compound  space group  case  experimental value  theory  result
tetragonal In3Te2Se (112) surface  I4/mmm  -  -  r2SCAN+rVV10  specific surface energy 0.40 J m-2
Sc2HfZr6N9  P-31m  (11-22) surface, slab: large  -  RPBE  adsorption energy of atomic hydrogen at the GGA-RPBE level -0.18 eV
triclinic Co3NiAlSi3  P1  -  -  DFT-r2SCAN  ΔEf -0.51 eV/atom
trigonal PbAl2Si2O8  P-3  -  -  DFT-r2SCAN  shear modulus μ 42 GPa; tensile modulus 111 GPa
triclinic CuNbO3  P-1  -  -  DFT-r2SCAN  shear modulus μ 24 GPa; tensile modulus 66 GPa
cubic francium oxide  Fd-3m  -  -  r2SCAN+rVV10  crystallographic density Dx 7.44 g/cc; E_compound − E_competing phases -178 meV/atom
bayerite (aluminium hydroxide)  -  -  -  r2SCAN+D4  energy cost of exfoliation per unit area (ΔE_exf) 44.6 meV Å⁻²
Mg6Sb2Te3  Imm2  -  -  r2SCAN+rVV10  magnetic moment per atom 0.00 μB/atom
monoclinic Hf5BN3  Cm  -  -  DFT-r2SCAN  Wulff shape elongation 1.06; flatness of the minimum-surface-energy crystal shape 1.03; weighted surface energy γ̄ (Wulff shape) 1.85 J m-2; E_f of a 5 nm nanoparticle -1.255 eV/atom; sphericity of the Wulff shape 0.84
triclinic NbSbO5  P-1  -  -  DFT-r2SCAN  crystallographic density Dx 5.88 g/cc; E_compound − E_competing phases -28 meV/atom; cohesive energy Ec 5.49 eV/atom
Si(SO4)2  Pnnm  -  -  DFT-HSE06  magnetic moment per atom 0.00 μB/atom
Hg4TeSe2S  I-42m  -  -  r2SCAN+rVV10  crystallographic density Dx 7.89 g/cc; E_compound − E_competing phases 30 meV/atom; cohesive energy Ec 1.92 eV/atom; density of states at the Fermi level 0.01 per eV per atom
tetragonal Hf2GeSiO8  I-4  -  -  DFT-HSE06  calculated band gap Eg 6.46 eV
tetragonal Cu2AsO4  I41/amd  -  -  DFT-r2SCAN  K0 83 GPa
monoclinic ThV2O7  P21/m  -  -  r2SCAN+U  magnetic moment per atom 0.00 μB/atom
Tl7MoP8O16F16  C2/m  -  -  r2SCAN+rVV10  mean atomic volume 16.2 A^3/atom
K2NiF4-type strontium orthotitanate  -  NSP calculation  Sr2TiO4 (I4/mmm): formation enthalpy = -2309.2 kJ/mol (298 K)  DFT-r2SCAN  ΔEf -3.35 eV/atom
tetragonal MnCo4Al5 (211) surface  P4/m  -  -  DFT-r2SCAN  E_vac − EF 4.73 eV
K3Cu(CN)4  R3c  (0001) surface  -  r2SCAN+rVV10  specific surface energy 0.31 J m-2
trigonal LaCu2AlS4  P3121  -  -  DFT-HSE06  calculated Eg (direct) 2.08 eV; calculated Eg (with SOC) 2.03 eV
SiSF2  Amm2  -  -  DFT-HSE06  calculated Eg (direct) 6.24 eV
monoclinic zinc tungstate  P2/c  -  formation enthalpy = -1231 kJ/mol (298 K, Kubaschewski's thermochemical tables)  r2SCAN+rVV10  ΔEf -2.18 eV/atom
tetragonal TiFeSb  P42/mmc  -  -  DFT-r2SCAN  mean atomic volume 17.9 A^3/atom
orthorhombic Ti19N20  Cmmm  -  -  DFT-r2SCAN  mean atomic volume 9.6 A^3/atom
AlTe  R3m  -  -  HSE06+D3  calculated band gap Eg 1.16 eV
monoclinic Sr2IrSbO6  P21/c  -  -  DFT-r2SCAN  magnetic moment per atom 0.00 μB/atom
C49 zirconium disilicide  -  -  formation enthalpy = -159.4 kJ/mol, or -0.5507 eV/atom (orthorhombic, 298 K)  DFT-r2SCAN  ΔEf -0.66 eV/atom
tetragonal Cd5Te4Se  I-4  -  -  r2SCAN+rVV10  crystallographic density Dx 5.74 g/cc; E_compound − E_competing phases 37 meV/atom; cohesive energy Ec 2.44 eV/atom
cubic Ta3Re  Fm-3m  -  -  DFT-r2SCAN  shear modulus μ 79 GPa; tensile modulus 213 GPa
tetragonal Na4RuIr3Ge4  P-42m  -  -  r2SCANh  ΔEf -0.39 eV/atom
GeTaO4F  P4/n  -  -  DFT-HSE06  magnetic moment per atom 0.00 μB/atom
monoclinic Al3VO6 (001) surface  Pc  -  -  r2SCAN+U  specific surface energy 1.71 J m-2